DFT results

Within an optimally tuned hybrid with spin-orbit coupling, AgCuAl<sub>2</sub>Te<sub>4</sub> in I-4 is found to have a computed electronic band gap of 2.31 eV.

rock salt barium monosulfide in Fm-3m was studied in HSE, where its computed electronic band gap equals 3.13 eV. Experiment gives it a band gap of 4.0 eV.

Within G0W0 with spin-orbit coupling, ZnAlAsSe in R3m is found to have a computed electronic band gap of 2.66 eV.

Within r²SCAN, copper diphosphide in P2<sub>1</sub>/c is found to have a computed electronic band gap of 1.01 eV. Experiment gives CuP2 (P21/c) a band gap of 1.51 eV (optical absorption edge at room temperature).

Ag<sub>8</sub>Zn<sub>16</sub>B<sub>8</sub>O<sub>31</sub>Se in Cm was studied in r²SCANh, where its computed electronic band gap equals 1.47 eV.

Within DD-r²SCANH with spin-orbit coupling, Rb2Ag2ZrS4 in C222 is found to have a computed electronic band gap of 3.78 eV.

Within r²SCAN+rVV10, CuAl<sub>5</sub> in P4/mmm is found to have a computed electronic band gap of 0.00 eV.

Within DD-r²SCANH with spin-orbit coupling, Sr<sub>2</sub>SF<sub>2</sub> in P-3m1 is found to have a computed electronic band gap of 5.98 eV.

zinc blende copper monobromide was studied in HSE, where its computed electronic band gap equals 2.16 eV. In the lab, CuBr (F-43m) shows a band gap of 2.96 eV (sphalerite, 298 K).

Ba<sub>3</sub>Y<sub>4</sub>O<sub>9</sub> in R32 was studied in HSE, where its computed electronic band gap equals 4.82 eV. In the lab, Ba3Y4O9 (R3) shows a band gap of 5.59 eV (powder, diffuse reflectance).

Within HSE, Li<sub>2</sub>SbF<sub>5</sub> in Cm is found to have a computed electronic band gap of 6.55 eV.

Ag<sub>8</sub>In<sub>8</sub>Te<sub>7</sub>Se<sub>8</sub>Cl in C2 was studied in HSEsol, where its computed electronic band gap equals 0.00 eV.